DFT results

Co2AgPd (P-6m2), -0.8% uniaxial strain along [1-100] by PBE → volume 13.9 Å³ per atom
ordered ZnSe0.5Te0.5 (P-4m2, tetragonal) by MACE-MPA-0 (machine-learned potential) → volume 26.7 Å³ per atom
wurtzite AsGa, at a pressure of 2 GPa by PBE → volume 23.3 Å³ per atom [observed: AsGa (F-43m) at ambient pressure: volume 22.59 Å³/atom (diffraction)]
Al3Co4Fe (P4/mmm, tetragonal), P4/mmm ordering, 33% unlike pairs by SevenNet-0 (machine-learned potential) → volume 11.7 Å³ per atom
Ti3SiO8 (R-3) by rigid-ion Morse (force field) → volume 9.4 Å³ per atom
WMo3S6Se2 (Cm) by r2SCAN+D3(BJ) → volume 18.5 Å³ per atom
ordered Sn0.5Ge0.5 (R-3m, rhombohedral), under biaxial strain of +3% in the (0001) plane by r2SCAN → volume 30.4 Å³ per atom
CGe2Si9 (P3m1, trigonal) by PBEsol → volume 19.0 Å³ per atom